First-principles data

crystal & space group & system & method & remark & result & measured \\
\hline
NaLiCdO₂ & C2/m, #12 & - & r²SCAN & - & energy of formation -1.50 eV per atom & - \\
In₃AsSb₂ & P3m1, #156 & - & GGA-PBEsol & - & bulk modulus 46 GPa & - \\
Sr₂Au & I4/mmm, #139 & - & r²SCAN & - & volume 35.9 Å³ per atom & - \\
Li₂SrSe₂ & P3̄m1, #164 & - & HSE & - & calculated smallest direct gap 4.084 eV & - \\
auric oxide & Fdd2, #43 & - & PET-OMAD-S (machine-learned potential) & - & volume 13.0 Å³ per atom & volume = 12.95 Å³/atom (diffraction) \\
infinite-layer SrCuO2 & P4/mmm & +2.25% shear strain between [110] and [001] & HSE & - & calculated band gap 0.00 eV & unstrained SrCuO2 (phase not stated): optical gap = 1.8 eV \\
wolframite nickel tungstate & - & +1.5% biaxial (010) strain at constant perpendicular cell length & r²SCAN & not the ground state; without LO-TO splitting & top optical phonon 858 cm⁻¹ & unstrained NiWO4 (wolframite, monoclinic, P2/c): highest zone-centre phonon = 891 cm⁻¹ (powder, Raman) \\
GaP & P-6m2 & - & r²SCAN & - & volume 17.4 Å³ per atom & GaP (F-43m): volume = 20.24 Å³/atom (diffraction) \\
W₄VC₅ & P6̄m2, #187 & - & GGA-PBEsol & - & density of states within about 0.2 eV of the Fermi level 0.326 states/eV per atom; shear modulus (Hill average) 251.4 GPa; Young's modulus (Hill average) 618.7 GPa; elastic constant C11 674.1 GPa; elastic constant C12 244.9 GPa; elastic constant C13 174.9 GPa & - \\
Cs₂Au₂Te₅Se & C2, #5 & - & vdW-DF-cx & doubtful: it includes the strain energy of another functional's geometry & energy of formation -0.39 eV per atom & - \\
IGZO & R3m, #160 & -1.5% strain applied along the [112̄0] axis & r²SCAN & - & energy relative to the unstrained cell 1.407 meV/atom; uniaxial stress, positive in tension -2.591 GPa & - \\
TiSn₃O₈ & C222, #21 & - & PET-OMAD-S (machine-learned potential) & - & transverse speed of sound in a polycrystal 2.759 km/s; elastic Debye temperature 392.3 K & - \\